{"formula": "K₆LaSb₃", "sg": "C2/m", "xc": "r2SCAN+rVV10", "E_form [eV atom⁻¹]": -0.7}
{"formula": "Y₄C₂Cl₅", "sg": "Immm", "xc": "r2SCAN+rVV10", "crystallographic density Dx [g cm⁻³]": 4.02, "energy relative to competing phases [meV atom⁻¹]": 65, "crystal binding energy relative to isolated atoms [eV atom⁻¹]": 5.50, "total density of states (TDOS) at EF [per eV per atom]": 0.16}
{"formula": "MgTa₂S₄", "sg": "Pnnm", "case": "start: r²SCAN", "xc": "GW (G0W0@r2SCAN)", "calculated bandgap energy [eV]": 1.0}
{"formula": "CrSBr (chromium sulfide bromide)", "sg": "Pmmn", "measured": "optical gap 1.34 eV (295 K, exciton resonance from polarised reflectance)", "xc": "HSE06", "calculated bandgap energy [eV]": 1.8}
{"formula": "ordered Sr₁.₅Ca₀.₅MnO₄H", "sg": "P1", "xc": "r2SCAN+rVV10", "mean atomic volume [Å^3/atom]": 12}
{"formula": "CrRh₂O₆", "sg": "P4₂/mnm", "xc": "r²SCAN", "E_form [eV atom⁻¹]": -1.4}
{"formula": "Cs₂AuF₅", "sg": "C2/m", "xc": "r²SCAN", "crystallographic density Dx [g cm⁻³]": 5.43, "energy relative to competing phases [meV atom⁻¹]": 46, "crystal binding energy relative to isolated atoms [eV atom⁻¹]": 3.29}
{"formula": "Th₃ZrSb₅", "sg": "P6₃/mcm", "xc": "r2SCAN+rVV10", "mean atomic volume [Å^3/atom]": 27}
{"formula": "ZrO₂ (zirconia)", "sg": "P-43m", "xc": "HSE06", "net magnetic moment μ [μB per atom]": 0.0}
{"formula": "CoPdP", "sg": "P4/nmm", "xc": "PBE", "net magnetic moment μ [μB per atom]": 0.0}
{"formula": "RbAu₄In₂", "sg": "I4/mcm", "xc": "PBE", "net magnetic moment μ [μB per atom]": 0.0}
{"formula": "Lu₅Y₂Ir₂S₂", "sg": "Imm2", "xc": "PBE", "calculated bandgap energy [eV]": 0.0}
{"formula": "LiCu₂P", "sg": "Cmcm", "xc": "r²SCAN", "E_form [eV atom⁻¹]": -0.3}
{"formula": "BaCd₂P₂", "sg": "P-3m1", "measured": "band gap 1.46 eV (powder, photoluminescence)", "xc": "r2SCAN+rVV10", "calculated bandgap energy [eV]": 1.1}
{"formula": "ZnMn₂Cl₆", "sg": "Pnnm", "xc": "r2SCAN+U+rVV10", "calculated minimum direct band gap [eV]": 3.91}
{"formula": "KNa₂Cu₃P₂", "sg": "R-3m", "xc": "HSEsol", "mean atomic volume [Å^3/atom]": 19}